Simulation summary

When Li2AuSn (F-43m) is measured, the volume is 16.68 Å³/atom (diffraction). According to optB88-vdW, Li2AuSn (space group F-43m) has a volume per atom of 17.7 Å³/atom.
According to GGA-PBE, Hf₂GeO₆ (space group P3̄m1) has a volume per atom of 10.4 Å³/atom.